LDA predicts that neutral In_i in InIr2O6 [P-31m, No. 162] (27-atom host supercell) has a density of states within about 0.4 eV of the Fermi level of 0.536 states/eV per atom, a net spin moment of the cell of 0.002 μB and a largest spin moment on one atom of 0.003 μB.

PBEsol predicts that Ag2SrGeS4 [I222, No. 23] has a formation energy of -0.77 eV/atom.

HSE06 predicts that a (001)-oriented surface of trirutile Bi2MgO6 (9.8 Å thick film) has a calculated smallest direct gap of 1.930 eV. As measured, bulk Bi2MgO6 (trirutile, P42/mnm) has a band gap of 1.66 eV (powder, UV-Vis diffuse reflectance).

HSE06 predicts that a neutral O vacancy (next to 2 Ca and 3 In) in CaIn2O4 [Cmcm] (28-atom cell) has a calculated gap between filled and empty levels of 1.525 eV.